Calculated properties

Calculations on Cd2Br3Cl3 (C2) (at 1.5 GPa) with optB88-vdW yield a volume of 27.6 Å³/atom.
With r²SCAN, we obtain for CoInSi (P2_1/m, No. 11) a volume of 15.4 Å³/atom.
With HSE06+D3(BJ), we obtain for copper selenite (P-1, No. 2) (P = 2 GPa) (remark: not the ground state) a volume of 12.7 Å³/atom. In experiments on CuSeO3 (P21/c) at ambient pressure, the volume is 13.36 Å³/atom (diffraction).
With HSE, we obtain for NbSi2C3 (Imm2) a volume of 11.4 Å³/atom.
With rVV10, we obtain for PbSO (P2_12_12, No. 18) a volume of 22.0 Å³/atom.
With SevenNet-0 (machine-learned potential), we obtain for CaGaAlSe2S2 (P2_1, No. 4) (ε_biax = -1.6% in the (010) plane) a volume of 24.7 Å³/atom.
Calculations on TiRuCu (I4mm) with r²SCAN-L yield a volume of 14.0 Å³/atom.
Calculations on Li3CrMo2O6 (C2/m) with SOGGA11 (remark: not the ground state; doubtful) yield a volume of 8.5 Å³/atom.
Calculations on Mg2TiCd (P4/mmm, No. 123) with LDA (remark: not the ground state; doubtful) yield a volume of 18.8 Å³/atom.
With Stillinger-Weber (force field), we obtain for HgZn2SeTe2 (Imm2, No. 44) (under uniaxial strain of -0.5% in the [010] direction) a volume of 28.1 Å³/atom.
With TM, we obtain for ilmenite-type calcium stannate a volume of 13.5 Å³/atom. Experiment gives it a volume of 13.29 Å³/atom (diffraction).
With r²SCAN+SOC, we obtain for V5MoSi2 (P-4m2) a volume of 13.1 Å³/atom.